DFT results

Within PBE, a (110)-oriented alpha-Sn surface (14.1 Å film with H-terminated surfaces) is found to have a calculated band gap of 0.00 eV. When bulk Sn (Fd-3m) is measured, the band gap is 0 eV (at an unstated temperature).
a (112̄0)-oriented wurtzite MgTe surface (13.7 Å thin film) was studied in r2SCAN+rVV10, where its calculated band gap equals 3.23 eV. In experiments on bulk MgTe (β, wurtzite, P63mc), the band gap is 3.49 eV (direct).